First-principles data

rocksalt europium monoselenide by DFT-HSE06 => lattice parameter along the a axis 6.213 angstrom; vs measured: a = 6.191 Å (298 K)
SmPd₂Al₃ (P6/mmm) by BEEF-vdW => longitudinal sound speed 5.30 km s⁻¹, transverse acoustic velocity 2.98 km s⁻¹, Debye temperature 374 K
cubic diamond (carbon), geometry: r2SCAN by G0W0@PBE => theoretical smallest valence-to-conduction band separation at the same k-point 7.46 eV; vs measured: smallest direct gap 7.4 eV (diamond, 298 K)
Cu2ZnSiS4 (Pmn21) by DFT-PBE => lattice parameter along the a axis 7.384 angstrom, unit-cell parameter b 6.466 angstrom, lattice parameter c 6.164 angstrom; vs measured: a = 7.437, b = 6.4, c = 6.139 Å (296 K, diffraction, on the paper's own axes)
LiSn₂As₂ (R3̄m) by B3LYP => formation enthalpy -0.22 eV/atom
Ba₂V₂Te₂O₁₁ (P2₁/m) by LAK => theoretical smallest valence-to-conduction band separation at the same k-point 3.61 eV
alpha-iron sesquioxide (R3̄c) by B3LYP (remark: in its own antiferromagnetic order) => total magnetic moment per atom 0.00 Bohr magnetons per atom; vs measured: saturation moment per atom 0.002 μB (α (hematite), in a saturating field, along perpendicular to [111], weak ferromagnetic moment of canted antiferromagnet)
Co₃O₄ (tricobalt tetraoxide) (Fd3̄m) by DFT (LDA) => modulus of elasticity in shear (isotropic) 83.7 GPa, effective isotropic Young modulus Y 226 GPa, ν_iso 0.352, elastic constant C11 367 GPa, elastic constant C12 199 GPa, elastic constant C13 199 GPa; vs measured: shear modulus 83.7 GPa (polycrystal, 295 K, resonant ultrasound spectroscopy), Young's modulus 219 GPa (polycrystal, 295 K, resonant ultrasound spectroscopy), Poisson's ratio 0.308 (polycrystal, 295 K, resonant ultrasound spectroscopy)
layered caesium antimony iodide by RPBE => theoretical energy band gap 1.88 eV; vs measured: band gap 2.04 eV (2D layered, approximate)
omeiite (OsAs₂), geometry: r2SCAN by PBE0 => theoretical energy band gap 1.94 eV; vs measured: optical gap 0.9 eV (298 K, diffuse reflectance)
Gd₄GaSbS₉ (Aea2) by r²SCAN0 => theoretical energy band gap 4.05 eV; vs measured: band gap 2.41 eV (orthorhombic)
tetragonal gadolinium dicarbide by BLYP (remark: in its own antiferromagnetic order) => total magnetic moment per atom 0.00 Bohr magnetons per atom
TbFeO3 (Pnma) by RPBE => total (electronic + ionic) dielectric constant 55.1; vs measured: static permittivity 21.7 (orthorhombic perovskite, single crystal, along c, 300 K, infrared reflectivity fit)
Ca2N (R-3m) by BLYP => V/N 24.6 Å³ per atom; vs measured: volume 24.02 Å³/atom (298 K, diffraction)
Ti₂CS (P6₃/mmc) by r²SCANh => modulus of elasticity in shear (isotropic) 144 GPa, effective isotropic Young modulus Y 346 GPa, ν_iso 0.205, elastic constant C11 360 GPa, elastic constant C12 111 GPa, elastic constant C13 106 GPa; vs measured: shear modulus 125 GPa (211 MAX phase), Young's modulus 293 GPa (polycrystal, sound velocity), Poisson's ratio 0.16 (211 MAX phase)
pyrite-type platinum diarsenide by DFT-r2SCAN => longitudinal sound speed 5.20 km s⁻¹, transverse acoustic velocity 3.07 km s⁻¹, Debye temperature 383 K; vs measured: Debye temperature 325 K (approximate)
BeTe (beryllium telluride) (F4̄3m) by DFT-PBEsol => elastic constant C33 100 GPa, elastic constant C44 50.5 GPa, elastic constant C66 50.5 GPa
half-Heusler HfCoSb by AM05 => theoretical energy band gap 1.15 eV
B1 rubidium fluoride by HSEsol => formation enthalpy -2.75 eV/atom; vs measured: formation enthalpy -557.7 kJ/mol (B1, 298.15 K)
FeGa3 (P42/mnm) by revTPSS => longitudinal sound speed 5.59 km s⁻¹, transverse acoustic velocity 3.26 km s⁻¹, Debye temperature 431 K; vs measured: Debye temperature 382 K (single crystal, calorimetric, T^3 term of heat capacity below 3 K)
B1 dysprosium monoarsenide by HSE06+D3 => formation enthalpy -1.84 eV/atom; vs measured: formation enthalpy -78.1 kcal/mol (NaCl structure)
VAu₂ (Cmcm) by B3LYP => V/N 18.1 Å³ per atom; vs measured: volume 15.93 Å³/atom (diffraction)
orthorhombic yttrium monoaluminate by DFT-r2SCAN => elastic constant C44 148 GPa, elastic constant C66 171 GPa
spinel Er₂CdS₄ by BLYP => lattice parameter along the a axis 11.396 angstrom; vs measured: a = 11.198 Å (spinel)
lacunar spinel GaMo₄S₈ (F4̄3m) by r²SCAN+rVV10 => μ_spin(Mo) 0.18 Bohr magnetons
LuMnO3 (P63cm) by HSEsol => theoretical smallest valence-to-conduction band separation at the same k-point 2.66 eV; vs measured: LuMnO3 (P63cm): smallest direct gap 1.5 eV (film, direct Tauc plot)
titanium nickelide austenite by vdW-DF-cx => total magnetic moment per atom 0.00 Bohr magnetons per atom
skutterudite EuOs₄Sb₁₂ by r²SCAN0 => formation enthalpy -0.31 eV/atom
stannite-type copper cadmium tin selenide by DFT-PBEsol => lattice parameter along the a axis 5.806 angstrom, lattice parameter c 11.392 angstrom; vs measured: a = 5.832 Å (tetragonal)
rock-salt SrO (Fm-3m) by HSEsol => theoretical energy band gap 4.68 eV; vs measured: band gap 5.8 eV
Cs2HfF6 (P-3m1) by MS2 (remark: without LO-TO splitting) => highest Γ-point phonon frequency 589 cm^-1
K₃Mo₁₀O₃₀ (C2/m) by r²SCAN+U => total magnetic moment per atom 0.02 Bohr magnetons per atom